Computed values

BiMgTaO6 (P-421m); DFT-r2SCAN; cell volume per atom 12.1 Å3/atom
NdInTe2 (R-3m); r2SCAN+rVV10; cell volume per atom 35.0 Å3/atom
La4NiMn3O12 (C2/m); r2SCAN+rVV10; cell volume per atom 11.6 Å3/atom
RhO3 (R-3c); DFT-r2SCAN; cell volume per atom 10.2 Å3/atom
La2NiCoO6 (P21/c); DFT-HSE06; cell volume per atom 11.4 Å3/atom
EuPt5H4 (Cmmm); DFT-r2SCAN; cell volume per atom 12.5 Å3/atom
Y2Rh3Si5 (C2/c); DFT-r2SCAN; cell volume per atom 16.3 Å3/atom
LiSrBi (Pnma); HSEsol; cell volume per atom 28.0 Å3/atom
Sr2MnTcO6 (P-3m1); r2SCAN+U; cell volume per atom 12.4 Å3/atom
Y12Ni2Zn5 (Immm); DFT-r2SCAN; cell volume per atom 25.5 Å3/atom
BaMnZnP2 (I-4m2); DFT-r2SCAN; cell volume per atom 21.3 Å3/atom
BiOF (Pnma); DFT-r2SCAN; cell volume per atom 14.6 Å3/atom; vs experiment: BiOF (P4/nmm): volume 14.66 Å³/atom (diffraction)
Li2O2 (P21/c); DFT-r2SCAN; cell volume per atom 8.6 Å3/atom; vs experiment: Li2O2 (P63/mmc): volume 8.47 Å³/atom (diffraction)
FePdF6 (P2/c); DFT-r2SCAN; cell volume per atom 12.6 Å3/atom
BaIr2Sn2 (I4/mmm), spin-restricted; DFT-r2SCAN; cell volume per atom 24.0 Å3/atom
β-IrSn4; DFT-PBE; cell volume per atom 23.9 Å3/atom; vs experiment: volume 22.66 Å³/atom (diffraction)
hexagonal Gd2O2S (P-3m1); r2SCAN+rVV10; cell volume per atom 17.0 Å3/atom; vs experiment: volume 17.12 Å³/atom (diffraction)
Re2NiRu (Cmcm); DFT-r2SCAN; cell volume per atom 13.3 Å3/atom
NiZr2S4 (P-3m1); r2SCAN+rVV10; cell volume per atom 19.1 Å3/atom
MnTe (P4/nmm); r2SCAN+rVV10; cell volume per atom 28.8 Å3/atom; vs experiment: MnTe (P63/mmc): volume 26.62 Å³/atom (diffraction)
MnWO4 (C2); r2SCAN+U; cell volume per atom 13.6 Å3/atom; vs experiment: MnWO4 (P2/c): volume 11.58 Å³/atom (diffraction)
FeCoRhSi (F-43m); DFT-r2SCAN; cell volume per atom 12.2 Å3/atom
Sr2TiReO6 (I4/m); r2SCAN+U; cell volume per atom 12.2 Å3/atom
CaHo2S4 (I-42d), spin-restricted; DFT-PBE; cell volume per atom 20.8 Å3/atom
Pt2GaBr7 (C2/m); r2SCAN+rVV10; cell volume per atom 30.6 Å3/atom
Li5Cr9O14 (Pm); r2SCAN+U; cell volume per atom 9.6 Å3/atom
KCuZnSe2 (I-4m2); DFT-PBE; cell volume per atom 23.1 Å3/atom
LiMgN (P42/mmc); r2SCAN+rVV10; cell volume per atom 10.2 Å3/atom
CuCl2 (P21/c); DFT-r2SCAN; cell volume per atom 20.0 Å3/atom; vs experiment: CuCl2 (C2/m): volume 21.92 Å³/atom (diffraction)
Ba3CdHf4O12 (I4/mmm); DFT-HSE06; cell volume per atom 14.1 Å3/atom
Sr2CoN2 (I4/mmm); DFT-r2SCAN; cell volume per atom 18.5 Å3/atom
Mn3Si (Pm-3m); DFT-r2SCAN; cell volume per atom 12.3 Å3/atom; vs experiment: Mn3Si (Fm-3m): volume 11.67 Å³/atom (diffraction)